Crystal	Symmetry	Case	Method	Remark	Result	measured
Ru7Rh2	P-31m	-	r2SCAN+SOC	-	mean atomic volume 13.6 Å^3/atom	-
L12 CrCo3	-	-	PBEsol+SOC	doubtful: the cells may be in different spin or electronic states, so their differences needn't come from the stated change	magnetization M 0.00 μ_B/atom	-
TlAlPAs	R3m	-	PBEsol	-	mean atomic volume 24.9 Å^3/atom	-
CsScO2	P63/mmc	-	LDA	-	electron effective mass 0.41 m0	-
ScPt5Si	P4/mmm	-	rSCAN	doubtful: it includes the strain energy of another functional's geometry	ΔHf -0.99 eV/atom	-
ZrMn4Cu	F-43m	-	PBEsol	-	N(E) within ~0.4 eV of EF 1.259 states/eV per atom; isotropic shear modulus μ (Hill approximation) 79.56 GPa; aggregate Young's modulus Y (VRH) 213.3 GPa; elastic modulus C11 322.1 GPa; elastic modulus C12 173.7 GPa; elastic modulus C44 83.35 GPa	-
4H-ZnS	P63mc	+2.4% biaxial strain in the (0001) plane	PBEsol	without LO-TO splitting	maximum zone-center phonon frequency (no LO-TO splitting) 329 cm-1	unstrained ZnS (F-43m): highest zone-centre phonon = 277.5 cm⁻¹ (16 K, Raman scattering)
Sc4HfNbCo6	I4/mmm	-	vdW-DF2	-	N(E) within ~0.4 eV of EF 0.733 states/eV per atom; spin polarization near EF 16.85 %; largest atomic spin magnetic moment 0.745 Bohr magnetons	-
Hf2SiB6	P6/mmm	-	r2SCAN	-	N(E) within ~0.2 eV of EF 0.184 states/eV per atom	-
Cs2RbKClF3	Pm	-	PBEsol	-	ε(0) 8.0	-
In5Ga2P5As2	R3m	at 3 GPa	HSE06	without LO-TO splitting	maximum zone-center phonon frequency (no LO-TO splitting) 388 cm-1	-
SiGeCl4	Pmn21	+2% isotropic strain within the (100) plane	PBEsol+D3(BJ)	-	theoretical band gap Eg 1.89 eV	-
LiCu2AsS4	I-42m	-	HSE06	-	theoretical direct gap Eg,dir 2.021 eV; directionally averaged hole effective mass (harmonic mean) 0.553 m0; isotropic shear modulus μ (Hill approximation) 26.24 GPa; aggregate Young's modulus Y (VRH) 68.26 GPa; elastic modulus C11 78.06 GPa; elastic modulus C12 42.12 GPa	-
wurtzite-derived Mg2PN3	-	-1% isotropic strain within the (100) plane	HSE06	-	theoretical direct gap Eg,dir 5.855 eV	-
TiCrC2	R3m	-	RPA@r2SCAN	-	ΔHf -0.41 eV/atom	-
CaBiPO6	P312	-	HSE06	-	theoretical band gap Eg 3.14 eV	-
Ni2AlGe	P4/mmm	-	AM05	doubtful: it includes the strain energy of another functional's geometry	mixing enthalpy with respect to Pm-3m NiAl and Pm-3m NiGe -19.29 meV per atom	-
AlB3P2Sb2	Cmm2	P = 6 GPa	r2SCAN	-	lattice constant a 7.024 angstrom; b-axis length 7.214 angstrom; c lattice constant 5.107 angstrom; density 4.683 g/cc; mean distance to the closest neighbouring atom 2.112 angstrom; minimum distance from P to its nearest neighbors 2.013 angstrom	-
HfRuSi	Pnma	-	r2SCAN	-	bulk elastic modulus 208 GPa	-
BaTiP2O8	P-3m1	-	SOGGA11	doubtful	electron effective mass 1.45 m0	-
2H-aluminium nitride	-	-	LDA	-	average electronic part of the relative permittivity 4.463; zero-frequency electronic refractive index (directional average) 2.113; refractive index difference ne − no 0.051	electronic permittivity = 4.6, refractive index = 2.15 (wurtzite, 300 K, infrared)
HfTiZn	P4/nmm	-	LDA	-	N(E) within ~0.2 eV of EF 1.019 states/eV per atom	-
Mg3Au3Ge	R-3m	-	PET-MAD-S 1.6 (machine-learned potential)	-	bulk elastic modulus 73 GPa	-
PtAg3	Pm-3m	at 2 GPa	r2SCAN	-	average Fermi velocity 9.442 10⁵ m/s	-